Crystal	Space group	System	Method	Remark	Result	measured
simple cubic phosphorus	-	-	r2SCAN+D3(BJ)	doubtful	Voigt–Reuss–Hill shear modulus 58.95 GPa; Hill-averaged Young's modulus 153.4 GPa; polycrystalline Poisson's ratio ν (Hill average) 0.301	P (white, I-43m): shear modulus = 1.77 GPa, Young's modulus = 4.61 GPa, Poisson's ratio = 0.335
Fr4AuBr3	Cmmm	-	DFT (PBEsol)	without LO-TO splitting	highest phonon wavenumber at q = 0 (without LO–TO splitting) 80 cm⁻¹	-
V4CrMn	P4/mmm	-	BLYP	doubtful: it includes the strain energy of another functional's geometry	formation energy per atom -0.12 eV atom⁻¹	-
Ge10SiC	Cm	external pressure of 2 GPa	DFT (r2SCAN)	-	maximum first-shell C–neighbour separation r_max 2.199 angstrom; relative volume change -2.340 %	-
AsNS2F6	C2/m	external pressure of 8 GPa	DFT-LDA	-	calculated E_gap 1.84 eV	-
Zr5Cu3	P4/mmm	biaxially strained by +1% in the (001) plane	DFT (r2SCAN)	-	reflectivity at 589 nm 56.17 %; refractive index at a wavelength of 589 nm 3.097; optical constant k at λ = 589 nm 3.388; refractive index at a wavelength of 193 nm 1.175; optical constant k at λ = 193 nm 1.992	-
Rb2CoF4	I4/mmm	[110] axis strained uniaxially by -2%	PET-OMat-S (machine-learned potential)	-	strain energy 1.314 meV atom⁻¹; uniaxial tensile stress (negative in compression) -1.219 GPa	-
Ba3Sr5Ti8O24	P4/mmm	-	PET-OMat-S+D3(BJ) (machine-learned potential)	-	V/N 12.3 Å^3/atom	-
MoPt3Cu2	P4/mmm	biaxially strained by +0.5% in the (001) plane	DFT (r2SCAN)	-	V/N 14.1 Å^3/atom	-
CoIn2	Fddd	external pressure of 10 GPa	DFT (PBEsol)	-	V/N 16.3 Å^3/atom	CoIn2 (Fddd) at ambient pressure: volume = 18.46 Å³/atom (diffraction)
LiBa2CuAs2	P-6m2	-	PET-OMat-S (machine-learned potential)	-	elastic constant C44 29.02 GPa; polycrystalline Poisson's ratio ν (Hill average) 0.226; longitudinal sound speed in the polycrystalline material 4.005 km/s; shear sound speed (polycrystalline) 2.384 km/s; Debye temperature derived from elastic moduli 263.4 K	-
MnFe5Ga4	P4/mmm	shear strain of +3.38% between the [100] and [001] directions	SevenNet-l3i5 (machine-learned potential)	-	strain energy 3.928 meV atom⁻¹; shear component of the stress tensor 3.011 GPa	-
tantalum nitride (TaN)	P63/mmc	-	DFT (r2SCAN)	-	near-Fermi-level density of states (DOS, window half-width ≈ 0.2 eV) 0.155 states/eV per atom	-
Cu2HgSiSeTe3	Cm	biaxially strained by +2% in the (100) plane	hybrid DFT (HSE06)	-	calculated E_gap 0.62 eV	-
Ga3AlTeSe3	P3m1	+1.5% biaxial strain in the (0001) plane	HSE06+D3	-	strain perpendicular to the (0001) plane -0.783 %	-
Pb4SSe2Te	C2/m	biaxially strained by +0.75% in the (001) plane	DFT (r2SCAN)	doubtful	electron band mass 0.16 m₀	-